Computed values

Task: estimate the EAM (force field) result for Mo1 W7 (space group P-4m2, #115) (+3% axial strain in the [110] direction).
Answer: volume 17 Å3/atom

Q: What does PBE give for Co1 Cu1 (space group R-3m, #166) (+1.5% axial strain in the [11-20] direction)?
A: The volume is 12 Å3/atom.

Task: estimate the PET-OMat-S (machine-learned potential) result for Ti3C2 (space group R3m).
Answer: volume 12 Å3/atom

Q: What does r2SCAN give for rocksalt titanium nitride?
A: The volume is 10 Å3/atom.
When it is measured, the volume is 9.51 Å³/atom (diffraction).

Q: What does SevenNet-0 (machine-learned potential) give for Co1 Ge1 Pd1 Si1 (space group Pm, #6)?
A: The volume is 14 Å3/atom.

Task: estimate the PBEsol result for Cd1 Mn1 Te2 (space group R3m, #160) (remark: not the ground state).
Answer: volume 32 Å3/atom

Q: What does r2SCAN give for Ba1 Ca1 Cd4 Sb4 (space group P2/m, #10)?
A: The volume is 31 Å3/atom.

Task: estimate the Tersoff (force field) result for Ge1 Si11 (space group C2, #5).
Answer: volume 20 Å3/atom

Q: What does PBE+D4 give for Al2 As2 In2 N1 Sb1 (space group Pmm2, #25)?
A: The volume is 23 Å3/atom.

Q: What does PBEsol give for In2Ga3Al3N8 (space group Pm) (-0.5% biaxial strain in the (100) plane)?
A: The volume is 12 Å3/atom.

Q: What does GFN1-xTB (tight binding) give for 3R-niobium diselenide?
A: The volume is 18 Å3/atom.
Experiment gives NbSe2 (R3m) a volume of 21.62 Å³/atom (diffraction).

Task: estimate the PET-OMAD-S (machine-learned potential) result for m-Ni4B3 (biaxially strained by +1.5% in the (100) plane).
Answer: volume 8 Å3/atom
In the lab, unstrained Ni4B3 (C2/c) shows a volume of 8.52 Å³/atom (diffraction).

Q: What does PET-MAD-S 1.6 (machine-learned potential) give for Ta5NbC6 (space group Pmmm)?
A: The volume is 11 Å3/atom.

Q: What does vdW-DF2 give for N2 Ta1 W1 (space group Pmm2, #25) (biaxially strained by +3% in the (010) plane)?
A: The volume is 12 Å3/atom.

Task: estimate the r2SCAN result for Cu3TaSe4 (space group P-43m).
Answer: volume 23 Å3/atom

Task: estimate the PBE result for zinc metasilicate (ZnSiO3) (space group Ibam, #72) (-1.2% axial strain in the [001] direction).
Answer: volume 14 Å3/atom
Experimentally, unstrained ZnSiO3 (C2/c) has a volume of 11.05 Å³/atom (diffraction).